Calculated properties

## Er2In2S in R-3m
DFT (PBEsol) results
density ρ: 7.735 g/cm³
average nearest-neighbor distance ⟨dNN⟩: 2.730 Å
lattice parameter a: 3.675 Å
length of lattice vector c: 32.82 Å
average of the 3 shortest interatomic distances from the Er site: 2.680 Å

## Sr2Au in Cmce
r2SCAN meta-GGA results
density ρ: 4.852 g/cm³
average nearest-neighbor distance ⟨dNN⟩: 3.103 Å
lattice parameter a: 4.579 Å
cell length b: 7.665 Å
length of lattice vector c: 14.52 Å
average of the 3 shortest interatomic distances from the Sr site: 3.117 Å

## Sr3Zn4 in Immm
r2SCAN meta-GGA results
density ρ: 4.332 g/cm³
average nearest-neighbor distance ⟨dNN⟩: 2.897 Å
lattice parameter a: 4.399 Å
cell length b: 4.562 Å
length of lattice vector c: 20.04 Å
mean first-shell distance ⟨R⟩ for the Zn site: 2.618 Å

## hcp Ag in P63/mmc, +2% biaxial strain in the (11-20) plane
r2SCAN meta-GGA results
density ρ: 10.11 g/cm³
average nearest-neighbor distance ⟨dNN⟩: 2.842 Å
shortest Ag–X distance (X in the first shell): 2.842 Å
maximum first-shell bond length around silver: 2.967 Å
lattice strain perpendicular to the (11-20) planes: -1.523 %
measured: unstrained Ag (cubic close-packed, Fm-3m): density 10.5 g/cm³

## ordered ZrS0.5Se1.25Te0.25 in P3m1
r2SCAN+rVV10 results
density ρ: 5.152 g/cm³
average nearest-neighbor distance ⟨dNN⟩: 2.667 Å
lattice parameter a: 3.780 Å
length of lattice vector c: 24.78 Å
average of the 6 shortest interatomic distances from the Zr site: 2.687 Å

## Ti3Ir2Ga3 in P-62m
DFT (PBEsol) results
density ρ: 9.893 g/cm³
average nearest-neighbor distance ⟨dNN⟩: 2.643 Å
lattice parameter a: 6.974 Å
length of lattice vector c: 2.937 Å
average of the 10 shortest interatomic distances from the Ga site: 2.837 Å

## Eu4MgSe2Te3 in R3m
DFT (PBEsol) results
density ρ: 6.750 g/cm³
average nearest-neighbor distance ⟨dNN⟩: 3.022 Å
lattice parameter a: 4.330 Å
length of lattice vector c: 53.31 Å
average of the 6 shortest interatomic distances from the Eu site: 3.107 Å

## ZnTl2Se4 in I-42m
r2SCAN meta-GGA results
density ρ: 6.529 g/cm³
average nearest-neighbor distance ⟨dNN⟩: 2.529 Å
lattice parameter a: 5.935 Å
length of lattice vector c: 11.41 Å
average of the 4 shortest interatomic distances from the Tl site: 2.681 Å

## CaZn3 in Pm-3m
DFT (PBEsol) results
density ρ: 5.170 g/cm³
average nearest-neighbor distance ⟨dNN⟩: 2.993 Å
lattice parameter a: 4.233 Å
average of the 12 shortest interatomic distances from the Zn site: 2.993 Å

## NaNbO3 in R3c
r2SCAN meta-GGA results
density ρ: 4.547 g/cm³
average nearest-neighbor distance ⟨dNN⟩: 1.987 Å
lattice parameter a: 5.488 Å
length of lattice vector c: 13.77 Å
average of the 6 shortest interatomic distances from the Na site: 2.453 Å
measured: a = 5.486, c = 13.73 Å (84 K, diffraction); NaNbO3 (orthorhombic, Pbcm): density 4.55 g/cm³

## ordered CsGaBr0.5Cl2.5 in P1
DFT (PBEsol) results
density ρ: 3.189 g/cm³
average nearest-neighbor distance ⟨dNN⟩: 2.515 Å
lattice parameter a: 6.190 Å
cell length b: 7.222 Å
length of lattice vector c: 8.358 Å
average Cl nearest-neighbor distance: 2.243 Å

## K2NaTaO8 in I-42m
r2SCAN meta-GGA results
density ρ: 4.072 g/cm³
average nearest-neighbor distance ⟨dNN⟩: 1.817 Å
lattice parameter a: 6.680 Å
length of lattice vector c: 7.498 Å
average of the 8 shortest interatomic distances from the Ta site: 2.029 Å